First-principles data

Compound  Space group  System  Functional  Remark  Result  expt.
yttrium titanium tin oxide (Y4Ti3SnO14)  R-3m, #166  -  PBEsol  -  calculated energy band gap 3.02 eV  -
SnPbSSe  -  two-dimensional crystal  LDA  -  conduction-band effective mass 0.13 mₑ  -
intermetallic MnFeCo2  P4mm, #99  -0.5% uniaxial strain along [100]  WC  doubtful  DOS near EF (about ±0.2 eV) 1.375 states/eV per atom; ⟨vF⟩ 2.652 10⁵ m/s; spin polarization around the Fermi energy -18.26 %; largest local spin magnetic moment μ_spin 1.843 μB; E(ε) − E(0) 0.376 meV/atom; σ (uniaxial, tension positive) -1.811 GPa  -
B1 lithium hydride  -  -1% uniaxial strain along [111]  PBE  -  average volume per atom 7.9 Å3/atom  unstrained LiH (Fm-3m): volume 8.45 Å³/atom (diffraction)
intermetallic FeRhPtAl  Pmmm, #47  -  LDA  -  net magnetic moment μ 0.92 μB per atom  -
SnSiC2  P-4m2  -  PBE  -  average volume per atom 13.2 Å3/atom  -
WMoS2Te2  Cm, #8  +0.75% biaxial strain in the (100) plane  r²SCAN+D3(BJ)  -  calculated energy band gap 0.89 eV  -
lead zirconium tin oxide (Pb2ZrSnO6)  Imm2, #44  -  HSE06@PBE  -  calculated energy band gap 3.85 eV  -
barium calcium antimonide (BaCa2Sb2)  Cmc2_1, #36  -  PBEsol  doubtful: the gap is so narrow that the bands may be crossed or inverted  calculated smallest direct gap 0.438 eV  -
rock-salt sodium bromide  -  +1.2% biaxial strain in the (001) plane  PBE+D3(BJ)  -  ε(0) 6.4  unstrained NaBr (Fm-3m): static permittivity 6.44 (298 K, at 1.6 kHz)
Sr4Bi2O  I4/mmm  -  r²SCAN+rVV10  doubtful: it includes the strain energy of another functional's geometry  enthalpy of formation -1.75 eV/atom  -
ordered Zr0.5Ti0.5Si2  F222, #22  +1.6% biaxial strain in the (010) plane  r2SCAN  -  maximum first-shell Si–neighbour separation r_max 3.333 Å; strain component in the direction normal to (010) -0.346 %  -
copper aluminum iodide (CuAlI4)  -  two-dimensional crystal, +0.5% biaxial strain in its plane  PBE+D3(BJ)  -  ionization energy 4.75 eV  -
rubidium lithium vanadium oxide (RbLiVO3)  Cmcm, #63  -  r2SCAN  -  net magnetic moment μ 0.17 μB per atom  -
antifluorite Na2S  Fm-3m  -1.6% biaxial strain in the (001) plane  PET-OMat-S (machine-learned potential)  -  lowest zone-centre optic mode frequency (negative when imaginary) 179.3 cm^-1  -
BaSrHfZrO6  P4/nmm, #129  +4.5% shear strain between [001] and [110]  PBE0@PBE  -  calculated smallest direct gap 5.780 eV  -
ordered In0.5Ga0.5N  P3m1, #156  -3% uniaxial strain along [1-100]  MACE-MPA-0 (machine-learned potential)  -  lowest zone-centre optic mode frequency (negative when imaginary) 99.91 cm^-1  -
Mo3S4Se2  P-3m1, #164  -  rVV10  -  average volume per atom 19.3 Å3/atom  -
CaCl2-type calcium dibromide  -  -0.5% uniaxial strain along [010]  PBEsol  -  E(ε) − E(0) 0.045 meV/atom; σ (uniaxial, tension positive) -0.076 GPa  -
LaCrO3  P63/mmc  -  PBE  -  DOS near EF (about ±0.2 eV) 0.623 states/eV per atom; spin polarization around the Fermi energy 100 %; largest local spin magnetic moment μ_spin 2.879 μB; structural energy difference relative to the Pm-3m form 183.0 meV/atom  LaCrO3 (Pnma): ordered moment 2.8 μB (powder, for Cr, neutron diffraction)
indium gallium aluminum nitride (InGaAlN3)  Cc, #9  -0.8% uniaxial strain along [010]  PBE  -  lattice parameter a 9.959 Å; lattice parameter b 5.674 Å; c 5.337 Å; D_calc 5.585 g cm⁻³; mean distance to the closest neighbouring atom 1.958 Å; shortest Ga–X distance (X in the first shell) 1.968 Å  -
ZrHf3N4  Cmmm  -  r2SCAN  -  DOS near EF (about ±0.2 eV) 0.294 states/eV per atom  -
Ge2OF2  C2/m, #12  -1% biaxial strain in the (001) plane  r²SCAN+rVV10  -  lattice parameter a 8.537 Å; c 4.785 Å; D_calc 4.342 g cm⁻³; shortest Ge–X distance (X in the first shell) 1.893 Å; strain component in the direction normal to (001) 0.549 %  -
ordered AlAs0.8Sb0.2  I-4m2, #119  -0.5% biaxial strain in the (001) plane  GFN1-xTB (tight binding)  -  average volume per atom 22.3 Å3/atom  -
Bi3SbS6  -  two-dimensional crystal  HSE06+D3(BJ)  doubtful  EA 5.00 eV  -
zinc-blende gallium(III) nitride  F-43m, #216  -  rev-vdW-DF2  without LO-TO splitting  highest-frequency Γ mode without LO–TO splitting 530 cm^-1  highest zone-centre phonon 552 cm⁻¹
rock-salt tin(II) sulfide  -  -  r²SCAN+rVV10  -  average volume per atom 24.1 Å3/atom  volume 24.39 Å³/atom (diffraction)
Co6GeSi5  Pmm2, #25  -0.75% uniaxial strain along [001]  PBEsol  -  DOS near EF (about ±0.4 eV) 0.697 states/eV per atom; spin polarization around the Fermi energy -5.43 %; largest local spin magnetic moment μ_spin 0.417 μB; E(ε) − E(0) 0.657 meV/atom; σ (uniaxial, tension positive) -2.517 GPa  -
copper indium scandium oxide (Cu2InScO4)  P-3m1, #164  +1.5% biaxial strain in the (11-20) plane  GLLB-SC  doubtful  reciprocal of the direction-averaged inverse hole effective mass 2.731 mₑ  -
ruthenium metal  -  -  PBEsol  -  lattice parameter a 2.692 Å; c 4.243 Å; D_calc 12.61 g cm⁻³; mean distance to the closest neighbouring atom 2.630 Å; shortest Ru–X distance (X in the first shell) 2.630 Å; maximum first-shell Ru–neighbour separation r_max 2.692 Å  a = 2.71 Å (surface lattice constant of (0001)), density 12.2 g/cm³ (hexagonal close packed)
iridium cobalt silicide (IrCo3Si8)  Cmmm, #65  -  LDA  -  average volume per atom 12.9 Å3/atom  -
wurtzite gallium(III) arsenide  -  +0.75% biaxial strain in the (0001) plane  GFN1-xTB (tight binding)  without LO-TO splitting  highest-frequency Γ mode without LO–TO splitting 210 cm^-1  GaAs (P63mc): highest zone-centre phonon 267 cm⁻¹ (nanostructure, Raman scattering at room temperature)